diffused Ge junction (initial layer: 60 nm, Ga 2×10²⁰/cm³, substrate doping: As 1×10¹⁶/cm³, anneal: 0.2 s at 750 °C)
functional: r²SCAN solubilities by mass action, with pair-diffusion equations
active dopant at the surface: 20.0 10¹⁹ cm⁻³

CsRh2BiSb in I4mm, no. 107
functional: DFT-PBE
density: 7.56 g/cm³
energy above competing phases: -4 meV/atom
cohesive energy: 3.84 eV/atom
states at Fermi level: 0.36 per eV per atom

Ba2CuS in P-3m1, no. 164, (01-12) slab
functional: DFT-PBE
surface energy: 0.39 J/m²

Zn2ThGe4O12 in P4/nbm
functional: DFT-HSE06
volume: 12.4 Å³ per atom

RbGaO2 in R-3m, no. 166
functional: DFT-HSE06
calculated least direct gap: 4.74 eV

Na3LiSc2O4F2 in P3m1
functional: BEEF-vdW
calculated least direct gap: 4.74 eV

−2%-strained GaInSb2
functional: VASP (mBJ)
log10 of the direct electron Auger coefficient Cn: -26.62 cm⁶/s
log10 of the direct hole Auger coefficient Cp: -25.94 cm⁶/s
height of the lowest X or L valley: 0.247 eV

SrLaGa in Cmcm
functional: DFT-PBE
formation energy: -0.35 eV per atom

Zr2ReNi in Fm-3m, no. 225
functional: r²SCAN+rVV10
volume: 17.1 Å³ per atom

LaIr2B2 in Fddd, no. 70, (011) slab
functional: DFT-PBE
surface energy: 1.61 J/m²

TiIrPt2 in P4/nmm, no. 129, (112) slab
functional: DFT-r2SCAN
surface energy: 1.97 J/m²

PrFe2Si2 in I4/mmm, no. 139, (001) slab
functional: DFT-r2SCAN
remark: on (001), nearest to Pr and Si
barrier to splitting adsorbed NH3 in r2SCAN: 0.75 eV
barrier to splitting gaseous NH3 in r2SCAN: 0.02 eV
energy of NH3's fragments side by side in r2SCAN: -0.72 eV
transition-state energy for splitting NH3 in r2SCAN: 0.02 eV

CsCaHfF7 in Pbcm, no. 57
functional: DFT-r2SCAN
density: 4.69 g/cm³
energy above competing phases: 22 meV/atom
cohesive energy: 5.50 eV/atom

ZIF(Zn) with Cl at ligand site 2 and H at sites 4 and 5
functional: our DFT code (PBE-D4)
stiffness under even strain: 8.42 GPa
static permittivity: 2.08
density: 1.08 g/cm³

NbRuAs in F-43m
functional: DFT-r2SCAN
formation energy: -0.60 eV per atom

Pd3Bi2S2 in I2_13, no. 199, (310) slab
functional: DFT-r2SCAN
surface energy: 0.66 J/m²

SnSe:Na ([Na] = 10^19.25 cm⁻³, growth temperature 550 °C, anion share 1)
functional: VASP (PBEsol with hybrid band edges)
log10 of the holes per cm³: 19.44
acceptor level: 0.00163 eV
log10 of the compensating charge per cm³: 14.75
supersaturation: -0.303 eV

HgHf3Te2 in P4/mmm, no. 123
functional: r²SCAN+rVV10
net magnetic moment: 0.00 μB per atom

Rh4Ir5Au in P4mm, no. 99
functional: DFT-PBEsol
density: 18.46 g/cm³
states at Fermi level: 1.01 per eV per atom

YOs3B2 in P6/mmm, no. 191
functional: DFT-PBE
formation energy: -0.33 eV per atom

CsIrGe in Cmcm, no. 63
functional: DFT-r2SCAN
net magnetic moment: 0.00 μB per atom

quartz-type GaAsO4
functional: DFT-r2SCAN
volume: 13.7 Å³ per atom
expt.: volume 13.63 Å³/atom (293 K, diffraction)

antifluorite Li2Te in Fm-3m, no. 225, Sb substituting for Te
functional: the study of a defect (r²SCAN, against HSE06's band edges)
defect's formation energy in mid-gap, under the growth that favours it: 0.64 eV

Cs2In3Br9 in P-3m1, no. 164
functional: r²SCAN+rVV10
calculated band gap: 1.31 eV

10^20.27 cm⁻³ Ga-doped germanium grown at a temperature of 800 °C
functional: VASP (PBEsol with hybrid band edges)
remark: in holes, at the solubility limit
log10 of the doping limit per cm³: 20.58

Sr2TeCl2 in P-3m1, no. 164
functional: GW (G0W0@r²SCAN)
calculated band gap: 5.02 eV

MoS2:Ta ([Ta] = 10^18.5 cm⁻³, growth temperature 650 °C, anion share 0.3)
functional: VASP (PBEsol)
log10 of the holes per cm³: 18.02
acceptor level: 0.0980 eV
log10 of the solubility per cm³: 20.79
supersaturation: -0.986 eV

CsPd3Bi2 in R-3m, no. 166, (0001) slab
functional: r²SCAN+rVV10
work function: 1.73 eV

Cu4AuSc5O10 in P-1, no. 2
functional: DFT-HSE06
calculated band gap: 3.52 eV

TlSe-type InGaSe2
functional: r²SCAN+rVV10
formation energy: -0.58 eV per atom

Ni2SbTe in P-6m2
functional: DFT-r2SCAN
volume: 17.7 Å³ per atom

Zr2CdC in P6_3/mmc, no. 194
functional: r²SCAN+rVV10
density: 7.01 g/cm³
cohesive energy: 5.89 eV/atom
states at Fermi level: 0.532 per eV per atom